Q: What does GW (G₀W₀@PBEsol) give for Sr$_{2}$SnO$_{4}$ [Pbam, orthorhombic]?
A: The calculated widest gap near the Fermi level is 4.047 eV and the calculated gap between filled and empty levels is 4.047 eV.
In the lab, Sr2SnO4 (Cmce) shows an optical gap of 4.6 eV (roughly, at an unstated temperature, by optical absorption).

Task: estimate the HISS result for a substitutional Sr impurity at the Ba site in LiBaP [P-6m2, hexagonal] (1 in 8).
Answer: calculated widest gap near the Fermi level 1.622 eV and calculated gap between filled and empty levels 1.622 eV